Al2Mn3Si3O12 garnet; PBE+D3 (remark: D3 may have made this false); mean atomic volume: 9.8 Å³ per atom; vs measured: volume = 9.78 Å³/atom (156 K, diffraction)
Ta2NiS5 (Cmcm); PBE0; mean atomic volume: 22.3 Å³ per atom
NbBr5 (niobium pentabromide) (P-1, No. 2); r²SCAN+rVV10; mean atomic volume: 30.6 Å³ per atom; vs measured: volume = 30.28 Å³/atom (215 K, diffraction)
SrCu2O2 (I41/amd); vdW-DF3-opt2; mean atomic volume: 14.6 Å³ per atom
Ag2Sc (I4/mmm, No. 139); vdW-DF2; mean atomic volume: 20.7 Å³ per atom
ErCl3 (erbium chloride) (C2/m, No. 12); vdW-DF3-opt2; mean atomic volume: 28.8 Å³ per atom
B1 cadmium oxide; B3LYP; mean atomic volume: 13.5 Å³ per atom; vs measured: volume = 12.94 Å³/atom (diffraction)
RbH2PO4 (rubidium dihydrogen phosphate) (I-42d, No. 122); revPBE; mean atomic volume: 14.6 Å³ per atom; vs measured: RbH2PO4 (Fdd2): volume = 13.04 Å³/atom (diffraction)
rocksalt lithium hydride; r²SCAN+D3; mean atomic volume: 7.7 Å³ per atom; vs measured: volume = 8.16 Å³/atom (diffraction)
cubic titanium tetrabromide; HSE06 hybrid DFT; mean atomic volume: 46.7 Å³ per atom; vs measured: volume = 35.67 Å³/atom (diffraction)
delafossite silver indium oxide (R-3m, No. 166); rev-vdW-DF2; mean atomic volume: 15.0 Å³ per atom; vs measured: volume = 14.63 Å³/atom (diffraction)
IrSe2 (iridium diselenide) (Pnma, No. 62); r²SCAN-L; mean atomic volume: 20.2 Å³ per atom; vs measured: volume = 19.35 Å³/atom (diffraction)